crystal  symmetry  case  method  result  lab value
lithium phosphate  I4̄2m  -  PBEsol  cell volume per atom 9.6 Å³ per atom  Li3PO4 (Pnma): volume = 9.83 Å³/atom (diffraction)
GaAlBi₂  P6₃mc  -  r2SCAN+D3(BJ)  cell volume per atom 29.9 Å³ per atom  -
Hf₃Ta₂WN₆  P3m1  -1.5% uniaxial strain along [11-20]  r2SCAN  ⟨ε⊥⟩ 0.396 %  -
LaAgZn₂  Fm3̄m  -  N12-SX  calculated energy gap 0.00 eV  -